Computed values

TiSiN2O (Cc); GGA-PBEsol; formation energy from the elements -1.80 eV per atom
ZrHfO4 (R-3m); MACE-MPA-0 (machine-learned potential); formation energy from the elements -3.55 eV per atom
Pt4AgLiIn2 (P4/mmm); PW91 (remark: doubtful: it includes the strain energy of another functional's geometry); formation energy from the elements -0.39 eV per atom
PbRu3O8 (Cmmm); GGA-PBEsol; formation energy from the elements -1.00 eV per atom
CoNi4Si10 (I4/m); PET-OMat-S (machine-learned potential); formation energy from the elements -0.39 eV per atom
YAg2 (I4/mmm); GGA-PBE; formation energy from the elements -0.34 eV per atom; vs experiment: formation enthalpy = -79.8 kJ/mol (high-temperature direct synthesis calorimetry)
ordered Cd0.4Zn0.6S0.6Se0.4 (R3m); GGA-PBEsol; formation energy from the elements -0.67 eV per atom
ordered Sn0.5Ge0.5Se (R-3m); SevenNet-l3i5 (machine-learned potential); formation energy from the elements -0.32 eV per atom
Zn2HfPbO6 (R3); optB86b-vdW (remark: doubtful: it includes the strain energy of another functional's geometry); formation energy from the elements -2.02 eV per atom
PtFeCoNi (Pmm2); MACE-MPA-0 (machine-learned potential); formation energy from the elements -0.07 eV per atom
PtCoAl2 (P4/mmm); GGA-PBEsol; formation energy from the elements -0.77 eV per atom
TaNbC (P3m1), P3m1 order with 40% unlike pairs; GGA-PBEsol (remark: doubtful: it includes the strain energy of another functional's geometry); formation energy from the elements -0.61 eV per atom